Task: estimate the r2SCAN+D4 result for Ba<sub>2</sub>B<sub>10</sub>O<sub>17</sub> (P-1, triclinic).
Answer: calculated energy gap 6.6 eV

Q: What does revTPSS give for Zr2InC MAX phase (P63/mmc)?
A: The K<sub>0</sub> is 128 GPa.
Measurements on it find a bulk modulus of 127 GPa (211 MAX phase, hexagonal, powder, high-pressure XRD in DAC).

Q: What does HSE06+D3 give for BaMgF4 (Cmc21)?
A: The static dielectric constant is 11.
Experiment gives BaMgF4 (Cmc21) a static permittivity of 10 (film).

Task: estimate the PBE0 result for Mo<sub>2</sub>N (dimolybdenum nitride) (I4<sub>1</sub>/amd, tetragonal).
Answer: lattice constant a 4.221 Å and lattice parameter c 7.889 Å
In the lab, it shows a = 4.21, c = 8.06 Å (tetragonal).

Task: estimate the BLYP result for Gd2O3 (Ia-3).
Answer: formation enthalpy -3.6 eV per atom
When Gd2O3 (Ia-3) is measured, the formation enthalpy is -3.7718 eV/atom (298.15 K).

Q: What does r²SCAN give for orthorhombic perovskite samarium scandate (at the r2SCAN+D4 geometry) (remark: of the electrons alone, at long wavelengths)?
A: The refr. index is 2.11 and the double refraction is 0.0574.
Experimentally, SmScO3 (Pnma) has a refractive index of 2.07 (film, ellipsometry at 400 nm).

Q: What does AM05 give for Mn3Sn (P63/mmc)?
A: The volume per atom is 13 Å3/atom.
Measurements on Mn3Sn (P63/mmc) find a volume of 15.77 Å³/atom (diffraction).

Task: estimate the PBE0 result for Pb<sub>2</sub>(VO)<sub>3</sub>(SeO<sub>3</sub>)<sub>5</sub> (Pnma, orthorhombic) (at the r2SCAN+U geometry).
Answer: calculated energy gap 4.7 eV
In the lab, Pb2(VO)3(SeO3)5 (orthorhombic) shows a band gap of 3.14 eV.

Task: estimate the r2SCAN+D3 result for Sc5Sn3 (P63/mcm).
Answer: lattice constant a 8.379 Å and lattice parameter c 6.047 Å
In the lab, Sc5Sn3 (P63/mcm) shows a = 8.35, c = 6.055 Å (diffraction).

Q: What does r²SCAN give for defect chalcopyrite zinc indium telluride?
A: The lattice parameter c is 12.483 Å.
When it is measured, a = 6.122, c = 12.24 Å (defect chalcopyrite, 298 K).

Task: estimate the B3LYP result for Ce<sub>3</sub>Pd<sub>3</sub>Bi<sub>4</sub> (I-43d, cubic).
Answer: volume per atom 28 Å3/atom

Task: estimate the revPBE+D3 result for Pb<sub>3</sub>Bi(PO<sub>4</sub>)<sub>3</sub> (Cc, monoclinic) (remark: it relaxed far from the starting structure).
Answer: formation enthalpy -1.9 eV per atom

Q: What does HSEsol give for Mg<sub>3</sub>Sb<sub>2</sub> (magnesium antimonide) (P-3m1, trigonal)?
A: The calculated minimum vertical gap between the valence and conduction bands is 1.76 eV.

Task: estimate the revPBE+D3 result for C40 niobium disilicide.
Answer: lattice constant a 4.710 Å and lattice parameter c 6.507 Å
Experiment gives it a = 4.79, c = 6.583 Å (hexagonal, powder, X-ray diffraction).

Task: estimate the rev-vdW-DF2 result for D022 TaPd3 (I4/mmm).
Answer: lattice constant a 3.903 Å and lattice parameter c 8.010 Å
When it is measured, a = 3.88, c = 7.978 Å (D022).

Q: What does LAK give for FeB-type manganese monoboride (Pnma, orthorhombic)?
A: The formation enthalpy is -0.3 eV per atom.
Experimentally, it has a formation enthalpy of -75.3 kJ/mol (298 K).

Task: estimate the r2SCANh result for Mg2Pb (Fm-3m).
Answer: c<sub>33</sub> 83.6 GPa, c<sub>44</sub> 38.3 GPa and c<sub>66</sub> 38.3 GPa
As measured, it has a C44 of 30.9 GPa.

Task: estimate the PBE+D3 result for Heusler Ni<sub>2</sub>VGa.
Answer: formation enthalpy -0.3 eV per atom

Q: What does revPBE+D3 give for AlN (aluminum nitride) (F-43m, cubic)?
A: The frequency of the highest optical mode at Γ with LO–TO splitting is 899 1/cm and the Γ-point LO phonon wavenumber is 899 1/cm.
Experiment gives it a zone-centre LO phonon of 902 cm⁻¹ (zincblende).

Task: estimate the r2SCAN+D3 result for cesium silver indium chloride double perovskite.
Answer: lattice constant a 10.451 Å
In experiments on it, a = 10.47 Å (cubic double perovskite (elpasolite), 300 K, powder XRD).

Task: estimate the r2SCAN+rVV10 result for AgInTe<sub>2</sub> (silver indium telluride) (I-42d, tetragonal).
Answer: volume per atom 33 Å3/atom
Measurements on it find a volume of 33.02 Å³/atom (diffraction).

Task: estimate the r2SCAN+D4 result for rock-salt nickel(II) oxide.
Answer: c<sub>33</sub> 414 GPa, c<sub>44</sub> 81.7 GPa and c<sub>66</sub> 81.7 GPa
As measured, it has a C44 of 105 GPa.

Task: estimate the vdW-DF2 result for KEuGeS<sub>4</sub> (P2<sub>1</sub>, monoclinic).
Answer: spin moment at the Eu site 6.42 Bohr magnetons

Task: estimate the r2SCANh result for Cs5P5Se12 (P-4).
Answer: formation enthalpy -0.8 eV per atom

Task: estimate the rVV10 result for hexagonal gallium nitride.
Answer: K<sub>0</sub> 166 GPa
When it is measured, the bulk modulus is 210 GPa (isotropic average of measured elastic constants).

Q: What does r2SCANh give for KOH (potassium hydroxide) (P2<sub>1</sub>/c, monoclinic)?
A: The calculated minimum vertical gap between the valence and conduction bands is 5.46 eV.

Q: What does r²SCAN give for Ag3VO4 (C2/c)?
A: The calculated minimum vertical gap between the valence and conduction bands is 1.47 eV.

Task: estimate the r2SCAN+D4 result for Mn2ZnAs2 (P-3m1).
Answer: volume per atom 19 Å3/atom
Measurements on it find a volume of 19.13 Å³/atom (diffraction).

Q: What does revTPSS give for β-FeB (Pnma)?
A: The isotropic modulus of rigidity is 156 GPa, the effective isotropic Young modulus Y is 402 GPa, the Poisson's ratio of a randomly oriented polycrystal is 0.285, the c<sub>11</sub> is 404 GPa, the c<sub>12</sub> is 277 GPa and the c<sub>13</sub> is 198 GPa.
Experiment gives it a Young's modulus of 343.23 GPa (293 K) and a Poisson's ratio of 0.15.

Q: What does HSE06 give for Be2SiO4 (R-3) (remark: of the electrons alone, at long wavelengths)?
A: The refr. index is 1.65 and the double refraction is 0.0156.
In experiments on it, the refractive index is 1.654 (phenacite, at 589 nm, single listed index) and the size of the birefringence is 0.016 (phenakite, single crystal, at 589 nm).

Q: What does BEEF-vdW give for calcite-type iron carbonate?
A: The formation enthalpy is -1.2 eV per atom.
When FeCO3 (R-3c) is measured, the formation enthalpy is -740.6 kJ/mol (298 K).

Task: estimate the r²SCAN result for rhodochrosite (MnCO3) (R-3c).
Answer: formation enthalpy -1.7 eV per atom
In the lab, MnCO3 (R-3c) shows a formation enthalpy of -211.1 kcal/mol (298 K, precipitated).